Computed values

Formula, Symmetry, Method, Theoretical energy gap [eV], observed
ZrHfGeS6, P3m1, revM06, 2.7, -
NbOI2, C2, r2SCAN+D3(BJ)-ATM, 1.1, "NbOI2 (C2): optical gap 1.74 eV (nanostructure, 100 nm, optical absorption)"